{"formula": "WNbO4", "sg": "P-6m2", "xc": "PBE+D3(BJ)", "atomic volume [Å^3/atom]": 12}
{"formula": "half-Heusler TiNiSb", "xc": "LDA", "atomic volume [Å^3/atom]": 16, "expt.": "volume = 16.92 Å³/atom (diffraction)"}
{"formula": "AlScN2", "sg": "R3m", "xc": "LAK", "atomic volume [Å^3/atom]": 13}
{"formula": "Ga3V3N8", "sg": "P-6", "xc": "LDA", "atomic volume [Å^3/atom]": 13}
{"formula": "SnSrS3", "sg": "R3m", "case": "P = 3 GPa", "xc": "GGA-PBE", "atomic volume [Å^3/atom]": 23}
{"formula": "Sn6S5Se", "sg": "P-3m1", "xc": "LDA", "atomic volume [Å^3/atom]": 23}
{"formula": "HfZrO4", "sg": "P-4m2", "case": "-3% biaxial strain in the (001) plane", "xc": "RPBE", "atomic volume [Å^3/atom]": 11}
{"formula": "PtNi5Al2", "sg": "R-3m", "case": "at 2 GPa", "xc": "MACE-MPA-0 (machine-learned potential)", "atomic volume [Å^3/atom]": 12}
{"formula": "Bi2SnSe2S", "sg": "Imm2", "case": "+1% uniaxial deformation along [010]", "xc": "PET-OMat-S (machine-learned potential)", "atomic volume [Å^3/atom]": 27}
{"formula": "CsMgBr3 (cesium magnesium tribromide)", "sg": "P63/mmc", "xc": "GGA-PBEsol", "atomic volume [Å^3/atom]": 32}
{"formula": "NaLaHf2O6", "sg": "Fm-3m", "case": "at 12 GPa", "xc": "GGA-PBE", "atomic volume [Å^3/atom]": 13}
{"formula": "OsMnTi2", "sg": "Fm-3m", "xc": "SCAN", "atomic volume [Å^3/atom]": 14}
{"formula": "SnSi9", "sg": "I-4", "xc": "GFN1-xTB (tight binding)", "atomic volume [Å^3/atom]": 23}
{"formula": "NbMoS4", "sg": "Pmma", "case": "at 2 GPa", "xc": "GFN1-xTB (tight binding)", "atomic volume [Å^3/atom]": 16}
{"formula": "B2 NbRu", "sg": "Pm-3m", "xc": "r²SCAN", "atomic volume [Å^3/atom]": 16, "expt.": "volume = 16.14 Å³/atom (diffraction)"}
{"formula": "MoVNiO7", "sg": "P-1", "xc": "PBE+U", "atomic volume [Å^3/atom]": 14}